{"formula": "Na", "sg": "Im-3m", "xc": "rVV10", "longitudinal sound velocity [km s⁻¹]": 3.40, "transverse sound velocity [km s⁻¹]": 1.66, "θ_Debye [K]": 157, "measured": "longitudinal speed of sound = 3310 m/s (293 K), transverse speed of sound = 1620 m/s (at 12 MHz), Debye temperature = 160 K (approximate value)"}
{"formula": "cubic elemental lithium (Li)", "sg": "Im-3m, cubic", "xc": "vdW-DF3-opt2", "longitudinal sound velocity [km s⁻¹]": 5.87, "transverse sound velocity [km s⁻¹]": 2.76, "θ_Debye [K]": 298, "measured": "longitudinal speed of sound = 6030 m/s, transverse speed of sound = 2.3 km/s (polycrystal, 295 K, ultrasonic pulse-echo), Debye temperature = 344 K (calorimetric, limit T to 0 K)"}